Crystal	Space group	System	Theory	Remark	Result	measured
ilmenite iron(II) titanate	R-3	-	r2SCANh	-	calculated minimum direct energy gap 1.71 eV	-
Ba2HgS5	Pnma	after r2SCAN+rVV10 structural relaxation	r2SCAN0	-	calculated band gap 3.54 eV	-
Tl4Nb2S11	P-1	-	r2SCANh	-	length of lattice vector a 7.982 angstrom; b-axis lattice constant 9.043 angstrom; lattice parameter c 13.306 angstrom; interaxial angle alpha 72.22 deg; angle between the a and c axes 88.92 deg; unit cell angle ∠(a, b) 85.13 deg	-
barium hexaboride (BaB6)	Pm-3m	-	vdW-DF-cx	-	length of lattice vector a 4.257 angstrom	a = 4.29 Å (CaB6 type)
pyrite-type osmium diselenide	-	-	AM05	-	E_f -0.21 eV per atom	formation enthalpy -28.7 kcal/mol (298 K)
spinel germanium nitride	-	-	r2SCAN+D4	-	length of lattice vector a 8.193 angstrom	a = 8.213 Å (γ, spinel)
B20 iron germanide	P213	-	r2SCAN+rVV10	-	spin moment per Fe atom 1.98 Bohr magnetons	ordered moment 1 μB (cubic B20, for Fe, quoted from earlier work)
magnesium chromite (MgCr2O4)	Cmcm	-	BLYP	-	E_f -2.28 eV per atom	MgCr2O4 (Fd-3m): formation enthalpy -1784.1 kJ/mol (298 K)
LiSAF (LiSAF)	-	-	HSEsol	-	atomic volume 12.5 Å^3/atom	-
Zr2Co	I4/mcm	-	r2SCAN+D3	in its own antiferromagnetic order	net spin moment 0.00 μB per atom	-
Mn3B4	Immm	-	rev-vdW-DF2	-	spin moment per Mn atom 1.61 Bohr magnetons	ordered moment 0.44 μB (orthorhombic, for Mn, 4.2 K, Mn II site)
pyrite-type NiS2	Pa-3	-	rev-vdW-DF2	in its own antiferromagnetic order	net spin moment 0.00 μB per atom	-
tetragonal barium molybdate	-	with r2SCAN cell and atomic positions	G0W0@PBE	-	calculated band gap 6.48 eV	optical gap 4.43 eV (at an unstated temperature, by optical absorption, on a single crystal)
sulvanite copper niobium selenide	P-43m	-	rVV10	-	length of lattice vector a 5.704 angstrom	a = 5.638 Å (X-ray diffraction)
cubic Laves phase ZrCo2	-	-	HSE06+D3	-	spin moment per Zr atom 0.49 Bohr magnetons; spin moment per Co atom 1.99 Bohr magnetons	-
beryllonite (NaBePO4)	P21/c	-	B3LYP	-	atomic volume 11.0 Å^3/atom	volume 10.74 Å³/atom (diffraction)